triclinic Fe2VO5 (P-1, no. 2); r2SCAN+rVV10; volume 10 Å³ per atom
TaTeI3 (C2/m); r2SCAN+D4; net moment 0.0 μB per atom
monoclinic MnGa2Cl8 (C2/m, no. 12); r2SCAN+U+rVV10; calculated least direct gap 4.06 eV
AgBiPo2 (Pnma); r2SCAN+rVV10; volume 31 Å³ per atom
orthorhombic Li2CdSnSe4 (Pmn21, no. 31); HSEsol; calculated band gap 2.3 eV [experiment: Li2CdSnSe4 (Pna21): band gap 2.2 eV (powder, diffuse reflectance)]
orthorhombic TlSnI3 (thallium tin triiodide) (Cmcm, no. 63); r2SCAN+rVV10; volume 39 Å³ per atom
orthorhombic Ba4P2O (Cmce, no. 64); r2SCAN meta-GGA; volume 32 Å³ per atom
monoclinic RbMn3O6 (C2/m, no. 12); r2SCAN+U; largest atomic moment 3.37 μB; magnetisation 0.00 T; lead of parallel spins over the best other order -9 meV per magnetic atom
orthorhombic Li2MgS2 (Pmn21, no. 31); HSE06 hybrid DFT; net moment 0.0 μB per atom
monoclinic BaS2O7 (barium pyrosulfate) (C2, no. 5); HSE06 hybrid DFT; calculated least direct gap 7.03 eV; density 3.57 g/cm³; energy above competing phases 43 meV/atom
Hf2BTe MAX phase; r2SCAN+rVV10; volume 19 Å³ per atom
Ni4BeGe (P4/mmm); r2SCAN meta-GGA; net moment 0.0 μB per atom
orthorhombic LuCrB4 (Cmmm, no. 65); DFT (PBEsol); energy of formation -0.7 eV per atom
hexagonal LaGa2 (P6/mmm, no. 191); DFT (PBEsol); energy of formation -0.7 eV per atom [experiment: formation enthalpy -207 kJ/mol (298.15 K, liquid gallium solution calorimetry)]
CrVO4-type indium phosphate; r2SCAN0; calculated band gap 5.9 eV [experiment: band gap 4.5 eV (orthorhombic)]
orthorhombic ThRhAs (Pnma, no. 62); DFT (PBE); energy of formation -1.2 eV per atom
double perovskite La2ZnIrO6; r2SCAN meta-GGA (remark: the magnetic order is undecided); largest atomic moment 0.47 μB; magnetisation 0.09 T; lead of parallel spins over the best other order 1 meV per magnetic atom [experiment: ordered moment 0.87 μB (monoclinic double perovskite, for Ir, 1.8 K, neutron powder diffraction)]
rhombohedral Ca2LuNi9 (R-3m, no. 166); r2SCAN meta-GGA; net moment 0.2 μB per atom
LiGaB2O5 (P-1); r2SCAN meta-GGA; electronic permittivity by r2SCAN 2.97
EuAu (Cmcm); r2SCAN meta-GGA; net moment 3.6 μB per atom
tetragonal Ni2MnGa (I4/mmm, no. 139); r2SCAN meta-GGA; volume 12 Å³ per atom
Na2ICl (P3m1); r2SCAN meta-GGA; density 3.10 g/cm³; energy above competing phases 49 meV/atom; cohesive energy 2.92 eV/atom
ZrNiSi (Pnma); r2SCAN meta-GGA; shear modulus 108 GPa; Young's modulus 267 GPa
Al17Mo4S32 (R3m), compare: mixture; DFT (PBEsol); volume in PBEsol 17.94 Å³ per atom; formation energy in PBEsol -1.059 eV per atom; largest moment on an atom in PBEsol 0.14 μB